Computed values

RbLi2BiCl6 [#148] was studied in r2SCAN+rVV10, where its heat of formation equals -1.80 eV/atom. Within r²SCAN, YPt6Sn [#123] is found to have a density of states at the Fermi energy of 0.52 per eV per atom. Within r²SCAN, BaAuZn2 [R3m] is found to have a mean atomic volume of 25.3 Å^3/atom. Within r2SCAN+rVV10, C18H34MnN4O14 [#2] is found to have a magnetic moment at the Mn site of 4.18 μ_B. Within r²SCAN, InNbF6 [#166] is found to have an energy above the convex hull of 10 meV/atom, a cohesive energy per atom of 4.78 eV/atom and a density of 3.97 g cm⁻³. Within r²SCAN, MgAg7Zn4 [#2] is found to have a heat of formation of -0.06 eV/atom. YAg6Al2 [P4/mmm] was studied in r²SCAN, where its electric field gradient (EFG) V_zz at yttrium nuclei equals 4.04 ×10²¹ V/m², its quadrupole asymmetry parameter for yttrium equals 0.00, its electric field gradient (EFG) V_zz at aluminum nuclei equals -0.31 ×10²¹ V/m², its quadrupole asymmetry parameter for aluminum equals 0.00, its size of the Al NMR quadrupolar coupling C_Q equals 1.11 MHz and its max. NQR freq. (Al) equals 0.332 MHz. Within r²SCAN, Bi7ScTi6O24 [#1] is found to have a mean atomic volume of 12.7 Å^3/atom. Within r²SCAN, Ga5Sn2 [C2/m] is found to have a Ga 4s PDOS per atom integrated over occupied states of 1.1, a Ga 4s-band center vs. E_F (occupied states) of -6.14 eV, a Ga 4p PDOS per atom integrated over occupied states of 2.0, a Ga 4p-band center vs. E_F (occupied states) of -3.81 eV, a Sn 5s PDOS per atom integrated over occupied states of 1.5 and a Sn 5s-band center vs. E_F (occupied states) of -6.53 eV. Within r2SCAN+rVV10, Ba4Ga4SnSe12 [P-421c] is found to have an electric field gradient (EFG) V_zz at barium nuclei of 7.41 ×10²¹ V/m², a quadrupole asymmetry parameter for barium of 0.15, a size of the Ba NMR quadrupolar coupling C_Q of 42.3 MHz, a max. NQR freq. (Ba) of 21.2 MHz, an electric field gradient (EFG) V_zz at gallium nuclei of -2.86 ×10²¹ V/m² and a quadrupole asymmetry parameter for gallium of 0.74. Cs2PuO2Br4 [#14] was studied in r2SCAN+rVV10, where its nearest-neighbour Pu–O distance equals 1.74 Å, its nearest-neighbour Pu–Br distance equals 2.81 Å and its nearest-neighbour Cs–O distance equals 3.26 Å. Within r²SCAN, Pt2TaGa [#194] is found to have a mean atomic volume of 16.3 Å^3/atom. Within r²SCAN, Rb2SiH2F4 [#12] is found to have a B/G of 2.09, a longitudinal speed of sound of 3.49 km/s, a v_t of 1.89 km/s, an average sound velocity of 2.11 km/s, a θ_Debye of 255 K and a glass limit of κ_lat of 0.67 W m⁻¹ K⁻¹. Rb3U3TiS8 [#166] was studied in r2SCAN+rVV10, where its size of the Ti NMR quadrupolar coupling C_Q equals 12.9 MHz and its max. NQR freq. (Ti) equals 2.76 MHz. Within r²SCAN, Ti2MoPd [P4/mmm] is found to have a mean atomic volume of 15.6 Å^3/atom. Ca2CrRuO6 [#12] was studied in r2SCAN+U, where its hole eff. mass (b direction) equals 2.6 m_e, its hole band mass in a direction inclined at 8° to [001] equals 3.4 m_e and its effective hole mass along a direction tilted 8° from the normal to the b–c plane equals 6.0 m_e. Within r2SCAN+U+rVV10, RbKMnCl6 [#149] is found to have a μ_0M of 0.12 T. YScIr2 [#225] was studied in r²SCAN, where its unscreened free-carrier plasma energy ħω_p equals 4.10 eV, its lowest plasmon excitation energy equals 12.59 eV, its −ε_1/ε_2 at 633 nm equals 0.91, its solar absorptance α_s (opaque) equals 36 %, its luminous transmittance of a 10 nm thick film equals 46 % and its ⟨ε_2^inter⟩ (800–2500 nm) equals 58. Within r2SCAN+rVV10, Cs2VPoSe2 [#12] is found to have a mean net atomic charge of Cs from Bader analysis of 0.79 e, a mean net atomic charge of V from Bader analysis of 1.29 e, a mean net atomic charge of Po from Bader analysis of -0.86 e and a mean net atomic charge of Se from Bader analysis of -1.00 e. La2Rh2CuGe3 [#38] was studied in r²SCAN, where its heat of formation equals -0.88 eV/atom. Within HSE06, In4Se3S [#31] is found to have a calculated lowest direct bandgap of 1.71 eV and a calculated fundamental gap including spin–orbit effects of 1.20 eV. Within r²SCAN, Rb2NaAmF6 [#87] is found to have a μ_0M of 0.39 T. Within r²SCAN, Ti2Ni2Rh2GaAl [#115] is found to have a reflectance at 450 nm of 50 %, a reflectance at 550 nm of 55 %, a reflectance at 633 nm of 50 % and a reflectance at 650 nm of 50 %. Cs2KAcCl6 [P21/c] was studied in r2SCAN+rVV10, where its energy above the convex hull equals 46 meV/atom, its cohesive energy per atom equals 3.97 eV/atom, its density equals 3.34 g cm⁻³ and its formation energy with SOC equals -2.553 eV/atom. Within r2SCAN+U+rVV10, Fe2PoCl8 [#12] is found to have a nearest-neighbour Fe–Cl distance of 2.19 Å and a nearest-neighbour Po–Cl distance of 2.62 Å. Sr4GaSb4 [#137] was studied in r2SCAN+rVV10, where its heat of formation equals -1.04 eV/atom. Within r2SCAN+rVV10 shifted to the HSE06 gap, Cs2TlMg2Br7 [#139] is found to have a direct absorption onset at α = 1 μm⁻¹ of 4.99 eV, a calculated offset of the absorption onset above the band gap of 0.49 eV, a direct absorption onset at α = 10 μm⁻¹ of 5.44 eV, an absorption coefficient at 589 nm from direct transitions of 0.00 per μm and an ideal PCE at 0.5 μm absorber thickness (direct transitions only) of 0.0 %. Within r²SCAN, lithium holmium tetraphosphate [#15] is found to have a bulk modulus B of 62 GPa. Na2CaNpO4 [#10] was studied in r²SCAN, where its hole eff. mass (b direction) equals 2.4 m_e and its hole effective mass along c equals 27 m_e. Within r2SCAN+U shifted to the HSE06 gap, La2MgNiO6 [C2/m] is found to have a refractive index along the b axis at 589 nm of 2.49, a refractive index at 589 nm for light polarized at 54° to a of 2.50 and a principal refractive index at 589 nm (axis inclined 19° to c) of 2.53. PbF2 [Fm-3m] was studied in r²SCAN, where its B/G equals 3.13, its longitudinal speed of sound equals 3.75 km/s, its v_t equals 1.77 km/s, its average sound velocity equals 2.00 km/s, its θ_Debye equals 230 K and its glass limit of κ_lat equals 0.61 W m⁻¹ K⁻¹. In the lab, it shows a longitudinal speed of sound of 3.43 km/s (fluorite, polycrystal), a transverse speed of sound of 1.717 km/s (fluorite, single crystal, 300 K, Hill average of single-crystal constants, ultrasonic pulse), a mean speed of sound of 1.94 km/s (Debye-model mean phonon velocity) and a Debye temperature of 218.8 K (fluorite, single crystal, 298 K, from elastic constants, from Hill average velocities, resonance). Within r2SCAN+rVV10, Ba2YBi2 [Ibam] is found to have a Bi 6p-band center vs. E_F (occupied states) of -2.43 eV.